{"formula": "cubic cesium hexabromotungstate(IV)", "sg": "#225", "experiment": "volume 34.34 Å³/atom (diffraction)", "xc": "r²SCAN", "cell volume per atom [A^3/atom]": 35}
{"formula": "tetragonal ordered Mg0.5Cd0.25Hg0.25Te", "sg": "#82", "case": "ε_biax = -3% in the (001) plane", "xc": "TASK", "hole effective mass mh* harmonically averaged over directions [mₑ]": 0.383}